First-principles data

Mg3Zn3GeO8 (space group C2/m, no. 12) by r²SCAN+D3(BJ) → lowest optical phonon frequency at Γ (imaginary shown as negative) 95.78 cm⁻¹, average high-frequency dielectric constant 3.561, static refractive index n(0) averaged over directions 1.887
CaPbSn2Te4 (space group P2/m, no. 10) by HSE06 (remark: doubtful) → me* 0.13 m₀
Pd3Se2 (space group R32, no. 155), P = 7.5 GPa by MACE-MPA-0 (machine-learned potential) (remark: without LO-TO splitting) → highest Γ-point phonon frequency 182 cm⁻¹
Mg4Nb2PdAu5 (space group I4/mmm) by r²SCAN → cell volume per atom 17.1 Å³ per atom
BaAu2In (space group R-3m, no. 166) by PET-OMat-S (machine-learned potential) → lowest optical phonon frequency at Γ (imaginary shown as negative) 55.53 cm⁻¹
GaAl2N3 (space group P63mc, no. 186), +0.5% (0001) biaxial strain by PBEsol → cell volume per atom 10.8 Å³ per atom
VPt (space group P4/mmm), +1% biaxial strain in the (001) plane by WC (remark: without LO-TO splitting) → highest Γ-point phonon frequency 218 cm⁻¹
Ti4GaC2Se (space group P-6m2, no. 187) by SevenNet-l3i5 (machine-learned potential) (remark: without LO-TO splitting) → highest Γ-point phonon frequency 537 cm⁻¹
La3Y3Zn3Mg2Al (space group Imm2, no. 44) by MACE-MPA-0 (machine-learned potential) (remark: without LO-TO splitting) → highest Γ-point phonon frequency 212 cm⁻¹
2H-WSe2 (space group P63/mmc), +4.5% shear strain between [11-20] and [0001] by r²SCAN+D3(BJ) (remark: doubtful: two programs disagree under rVV10) → lattice contribution to the c-axis thermal conductivity at room temperature 2.016 W/(m K); vs measured: unstrained WSe2 (P63/mmc): thermal conductivity 2.45 W/(m K) (along c, 295 K, time-domain thermoreflectance)
Ag2B2Te3Se (space group C2, no. 5) by PBEsol → compression modulus 62 GPa
MnRh2Al3 (space group P4/mmm, no. 123), +3% biaxial strain in (110), no Poisson relaxation by PBEsol → density of states within about 0.2 eV of the Fermi energy 0.453 states/eV per atom, spin polarization around the Fermi energy -17.46 %, largest on-site spin moment 2.104 Bohr magnetons, E(ε) − E(0) 27.24 meV atom⁻¹, average in-plane stress (σxx + σyy)/2 (tensile > 0) 10.17 GPa